CoCu3Al5 [No. 10], under 4 GPa pressure by PBEsol -> cell volume per atom 14.6 Å³ per atom
rutile TiO2 [No. 136], -0.75% isotropic strain within the (100) plane by PBE -> cell volume per atom 10.6 Å³ per atom; vs experimental value: unstrained TiO2 (P42/mnm): volume = 10.41 Å³/atom (diffraction)
WReTe4 [No. 187], under 4.5 GPa pressure by rev-vdW-DF2 -> cell volume per atom 23.3 Å³ per atom
Ca3Ag3SbPAs [No. 174], -0.5% isotropic strain within the (0001) plane by SevenNet-0 (machine-learned potential) -> cell volume per atom 22.3 Å³ per atom
In4Al2N5P [P3m1] by r2SCAN -> cell volume per atom 15.4 Å³ per atom
Ag3Sn [No. 221] by WC -> cell volume per atom 18.3 Å³ per atom; vs experimental value: Ag3Sn (Pmmn): volume = 18.49 Å³/atom (diffraction)
Ta2Al3C4 [No. 194], +2% axial strain in the [1-100] direction by r2SCAN -> cell volume per atom 11.2 Å³ per atom
CoNiSi4 [P4/mmm] by PBE -> cell volume per atom 13.0 Å³ per atom